Within vdW-DF2, C15 Rh2Sm is found to have a lattice parameter a of 7.821 Å. Experimentally, Rh2Sm (Fd-3m) has a = 7.505 Å (diffraction).
CaCu5-type lanthanum pentanickel was studied in revPBE, where its lattice parameter a equals 5.039 Å and its cell parameter along the c axis equals 4.012 Å. When LaNi5 (P6/mmm) is measured, a = 5.008, c = 3.983 Å (diffraction).
K3Ta2AsS11 (Cc) was studied in B3LYP (remark: it relaxed far from the starting structure), where its lattice parameter a equals 14.815 Å, its b-axis lattice constant equals 13.269 Å, its cell parameter along the c axis equals 9.931 Å and its angle β between lattice vectors a and c equals 98.91 degrees.
Within revPBE+D3, YNiC2 (Amm2) is found to have a lattice parameter a of 3.528 Å, a b-axis lattice constant of 4.490 Å and a cell parameter along the c axis of 5.967 Å. Experiment gives it a = 3.573, b = 4.508, c = 6.035 Å (orthorhombic CeNiC2-type, Amm2 setting, powder XRD, on the paper's own axes).
Within r²SCAN+U+rVV10, CuSr2O2Br2 (I4/mmm) is found to have a lattice parameter a of 3.983 Å and a cell parameter along the c axis of 17.116 Å. Measurements on it find a = 3.991, c = 17.136 Å (single crystal, single-crystal X-ray diffraction).
Ba2InSbSe5 (Cmc21) was studied in PBE0, where its lattice parameter a equals 4.302 Å, its b-axis lattice constant equals 19.213 Å and its cell parameter along the c axis equals 13.254 Å. Measurements on it find a = 4.305, b = 18.968, c = 13.034 Å (153 K, X-ray diffraction, on the paper's own axes).
Within rev-vdW-DF2, hexagonal iron germanide is found to have a lattice parameter a of 4.936 Å and a cell parameter along the c axis of 4.023 Å. Experimentally, it has a = 4.995, c = 4.053 Å (hexagonal B35 (CoSn-type) kagome, undistorted 1x1x1, single crystal, 300 K, single-crystal X-ray diffraction).
Li2WO6Te (P2_1/c) was studied in vdW-DF3-opt2, where its lattice parameter a equals 5.370 Å, its b-axis lattice constant equals 12.964 Å, its cell parameter along the c axis equals 8.493 Å and its angle β between lattice vectors a and c equals 125.23 degrees.
Within rev-vdW-DF2, orpiment (arsenic trisulfide) is found to have a lattice parameter a of 4.154 Å, a b-axis lattice constant of 9.562 Å, a cell parameter along the c axis of 12.289 Å and an angle β between lattice vectors a and c of 109.33 degrees. Measurements on it find a = 4.263, b = 9.606, c = 12.184 Å (monoclinic alpha (orpiment), 300 K, P21/c setting, synchrotron powder XRD, on the paper's own axes).
Within optB88-vdW, CsCl-type PtSc is found to have a lattice parameter a of 3.294 Å. Measurements on it find a = 3.268 Å (CsCl type).
BaNiF4 (Cmc21) was studied in BLYP, where its lattice parameter a equals 4.231 Å, its b-axis lattice constant equals 15.007 Å and its cell parameter along the c axis equals 5.945 Å. Measurements on it find a = 4.14 Å (on the paper's own axes).
Within DFT (PBE), fluorite-type CoSi2 (Fm-3m) is found to have a lattice parameter a of 5.360 Å. In the lab, it shows a = 5.35 Å (C1).
Within HSE06+D3, scacchite (MnCl2) (R-3m) (remark: D3 may have made this false) is found to have a lattice parameter a of 3.658 Å and a cell parameter along the c axis of 17.208 Å. When it is measured, a = 3.686 Å (CdCl2 type).
barium copper sulfur fluoride (P4/nmm) was studied in DFT (PBEsol), where its lattice parameter a equals 4.037 Å and its cell parameter along the c axis equals 8.955 Å. When it is measured, a = 4.123, c = 9.033 Å.
Within r²SCANh, otavite (cadmium carbonate) (R-3c) is found to have a lattice parameter a of 4.929 Å and a cell parameter along the c axis of 16.287 Å. Experimentally, CdCO3 (R-3c) has a = 4.921, c = 16.297 Å (powder XRD).
half-Heusler LiCdP (F-43m) was studied in DFT (PBE), where its lattice parameter a equals 6.125 Å. Experimentally, it has a = 6.1 Å (MgAgAs type).
FeBr2 (P-3m1) was studied in DFT (PBE), where its lattice parameter a equals 3.731 Å and its cell parameter along the c axis equals 7.192 Å. In experiments on it, a = 3.776 Å (CdI2-type).
C15 Bi2Rb was studied in r²SCAN+rVV10, where its lattice parameter a equals 9.554 Å. In the lab, Bi2Rb (Fd-3m) shows a = 9.609 Å (C15).
Within revPBE+D3, Bi3O4Cl (C2/c) is found to have a lattice parameter a of 19.120 Å, a b-axis lattice constant of 5.687 Å, a cell parameter along the c axis of 5.695 Å and an angle β between lattice vectors a and c of 107.04 degrees.
Within vdW-DF3-opt2, C15 Pt2Nd is found to have a lattice parameter a of 7.748 Å. In the lab, it shows a = 7.694 Å (C15 Cu2Mg type).
NiLuSi3 (Cmmm) was studied in AM05, where its lattice parameter a equals 3.855 Å, its b-axis lattice constant equals 20.705 Å and its cell parameter along the c axis equals 3.837 Å.
Within r²SCAN+rVV10, indium phosphide is found to have a lattice parameter a of 5.886 Å. In the lab, InP (F-43m) shows a = 5.87 Å (300 K).
Within vdW-DF-cx, In3Yb (Pm-3m) is found to have a lattice parameter a of 4.566 Å. When it is measured, a = 4.616 Å (diffraction).
Within revPBE, Cd4P2I3 (Pbca) is found to have a lattice parameter a of 12.946 Å, a b-axis lattice constant of 13.438 Å and a cell parameter along the c axis of 13.088 Å. In experiments on Cd4P2I3 (Pbca), a = 12.654, b = 12.89, c = 12.725 Å (diffraction, on the paper's own axes).
Within HSEsol, Co2TiSi (Fm-3m) is found to have a lattice parameter a of 5.677 Å. In experiments on it, a = 5.743 Å.
zinc-blende AlP (F-43m) was studied in DFT (r2SCAN), where its lattice parameter a equals 5.475 Å. In experiments on AlP (F-43m), a = 5.467 Å (cubic, 298 K).
Within BEEF-vdW, Ru2CeSi2 (I4/mmm) is found to have a lattice parameter a of 4.211 Å and a cell parameter along the c axis of 9.712 Å. In experiments on it, a = 4.197, c = 9.797 Å (body-centred tetragonal ThCr2Si2 type, diffraction).
Mg3SrSiN4 (I4_1/a) was studied in r²SCANh, where its lattice parameter a equals 11.494 Å and its cell parameter along the c axis equals 13.513 Å. Experiment gives it a = 11.495, c = 13.512 Å (293 K, diffraction).
α-manganese sulfate was studied in revPBE, where its lattice parameter a equals 5.385 Å, its b-axis lattice constant equals 8.285 Å and its cell parameter along the c axis equals 7.089 Å. Measurements on it find a = 5.267, b = 8.046, c = 6.848 Å (diffraction, on the paper's own axes).
Ag2GeS3 (Cmc21) was studied in HSEsol, where its lattice parameter a equals 11.730 Å, its b-axis lattice constant equals 6.954 Å and its cell parameter along the c axis equals 6.381 Å. Experimentally, Ag2GeS3 (Cmc21) has a = 11.788, b = 7.075, c = 6.343 Å (300 K, synchrotron powder XRD, on the paper's own axes).
V4Ag11KO16 (Pbca) was studied in DFT (PBE), where its lattice parameter a equals 10.414 Å, its b-axis lattice constant equals 17.375 Å and its cell parameter along the c axis equals 10.756 Å.
Within PBE+D3, chromium gallium carbide (P6_3/mmc) is found to have a lattice parameter a of 2.843 Å and a cell parameter along the c axis of 12.415 Å. In the lab, it shows a = 2.884, c = 12.605 Å (powder XRD).